Simulation summary

At the DFT-PBEsol level, Ni3Sn4 (C2/m) (-1% uniaxial strain along [001]) shows a V/N of 17.4 Å³ per atom. As measured, unstrained Ni3Sn4 (C2/m) has a volume of 17.86 Å³/atom (diffraction).
At the DFT-PBEsol level, CsScCl4 (P4_2/nmc, tetragonal) (-1% isotropic strain within the (001) plane) (remark: doubtful) shows an electron effective mass m* of 2.96 m0.
According to GFN1-xTB (tight binding), SiC4 (R3m) (-2% biaxial strain in the (0001) plane) has a theoretical direct gap Eg,dir of 1.551 eV.
According to DFT-PBEsol, FePdCo2 (P4/mmm, tetragonal) has a total magnetic moment per atom of 1.61 μB per atom.